Ag2SnTe2Se (Cmc2_1) by the study of doping limits (r2SCAN+rVV10, against HSE06's band edges) -> Fermi-level limit for hole doping, measured upward from the top of the valence band -0.06 eV
Ta4Mo3PtC6 (P-6m2) by r2SCAN -> E_f -0.4 eV atom⁻¹
GaNbWO6 (Cc) by r2SCAN+U -> magnetization M 0.0 μ_B/atom
Zn3Si7P6 (I-43m) by HSE06 -> computed electronic band gap 1.6 eV
Hf3Si4AsTe (Cmcm), compare: mixture by BEEF-vdW against the same mixture relaxed again -> ΔE vs. competing-phase mixture (BEEF-vdW) 7 meV atom⁻¹
(110) TaW2Mo2 surface (P4/nmm) by r2SCAN -> surface energy γ 3.3 J/m^2
ZnFe2(SeO4)4 (P-1) by r2SCAN+U -> shear modulus μ 19 GPa, elastic modulus (E) 48 GPa
(010) IrSiP surface (Pmn2_1) by r2SCAN -> E_vac − E_F 5.5 eV
BaSr16Bi7Sc7WO48 (P-1) by HSE06 -> magnetization M 0.0 μ_B/atom
Ba3Hf2O7 (I4/mmm) by r2SCAN -> r2SCAN electronic dielectric constant 4.16
Be2SiO4 (I-42d) by HSE06 -> computed minimum direct band gap 8.10 eV; vs observed: Be2SiO4 (R-3): band gap 8.5 eV (single crystal, 300 K, estimate from VUV reflection and luminescence excitation spectra)
(100) Hg3Bi4Sb2 surface (P-1) by r2SCAN+rVV10 -> surface energy γ 0.5 J/m^2
HfTi2O6 (P321) by r2SCAN+rVV10 -> crystal density 6.30 g/cm³, energy relative to the most stable decomposition products 20 meV atom⁻¹, energy of cohesion 7.26 eV atom⁻¹
(10-18) Ta3VP4 surface (P6_3/mmc) by r2SCAN -> E_vac − E_F 4.3 eV
Cs8Pb7SnO12 (P1) by HSE06 -> cell volume per atom 34 A^3/atom
La2Hg5Sn3 (Cmmm) by r2SCAN -> B_0 52 GPa